- Ga₂AlP₂As (space group P3m1), neutral Gaᵢ defect, 24-atom cell: PBE calculated widest DOS gap near the Fermi level EF 0.496 eV, calculated electronic gap between occupied and empty levels 0.000 eV
- thorium(IV) oxide (space group I4/mmm), N_O defect, under -2% of biaxial strain in the (001) plane, 1 in 16: HSE06+D3(BJ) calculated widest DOS gap near the Fermi level EF 4.654 eV, calculated electronic gap between occupied and empty levels 0.000 eV, net spin magnetisation per cell 1 μB, highest spin magnetic moment among all atomic sites 0.659 μB; vs experimental value: undoped ThO2 (fluorite (cubic), Fm-3m): band gap = 5.4 eV (single crystal, spectroscopic ellipsometry)
- ordered Hf₀.₅Zr₀.₅O₂ (space group I4₁/a), N_O defect, 12.5% N: PBEsol (remark: doubtful) calculated widest DOS gap near the Fermi level EF 1.601 eV
- GeSiO4 (space group P21), neutral O interstitial, 24-atom cell: HSE06@PBE calculated widest DOS gap near the Fermi level EF 5.444 eV, calculated electronic gap between occupied and empty levels 5.444 eV